Compound & Space group & Theory & Remark & Formation enthalpy [eV per atom] & experimental value \\
\hline
lithium nickel antimonide LiNi$_{4}$Sb$_{2}$ & R$\bar{3}$m & MS1 & doubtful: it includes the strain energy of another functional's geometry & -0.20 & - \\
Li2TlICl2 & I-42m & MS2 & doubtful: it includes the strain energy of another functional's geometry & -1.44 & - \\
WSn$_{3}$S$_{4}$Se$_{4}$ & R3m & r2SCAN meta-GGA & - & -0.41 & - \\
C$_{6}$H$_{4}$Br$_{2}$O$_{2}$Te & Pc & MS0 & doubtful: it includes the strain energy of another functional's geometry & -0.11 & - \\
yttrium germanide Y$_{5}$Ge$_{3}$ & P6$_{3}$/mcm & LAK & doubtful: it includes the strain energy of another functional's geometry & -0.84 & formation enthalpy = -719 kJ/mol (give or take 0.052, at 298 K) \\
Cu2CoGeSe4 & I-42m & SOGGA & not the ground state & -0.14 & - \\
MnNi$_{2}$Al$_{3}$ intermetallic & P4/mmm & DFT (PBEsol) & not the ground state & -0.54 & - \\
scandium uranium oxide Sc$_{6}$UO$_{12}$ & R$\bar{3}$ & r2SCAN meta-GGA & - & -3.79 & - \\
CdGa4P4Se & Cm & HSE06 hybrid DFT & - & -0.51 & - \\
HgSbP & R3m & SevenNet-0 (machine-learned potential) & doubtful: it relaxed to a cell whose proportions differ from the given one's by over 8% & 0.07 & - \\
Na$_{4}$In$_{4}$As$_{3}$P & P1 & DFT-LDA & doubtful: it includes the strain energy of another functional's geometry & -0.33 & - \\
PtNi2CuCo4 & P4mm & r2SCAN meta-GGA & - & 0.04 & - \\
Au$_{2}$Cu$_{3}$NiIn$_{2}$ intermetallic & Amm2 & DFT (PBEsol) & - & -0.04 & - \\
Ru$_{5}$Co$_{2}$Ni$_{5}$ intermetallic & C2/m & DFT (PBEsol) & - & 0.11 & - \\
Y$_{2}$Ag$_{2}$HfZrS$_{8}$ & C2/m & DFT (PBEsol) & - & -1.49 & - \\
iron palladium platinum telluride Fe$_{2}$PdPtTe$_{8}$ & C2/m & MACE-MPA-0 (machine-learned potential) & - & -0.25 & - \\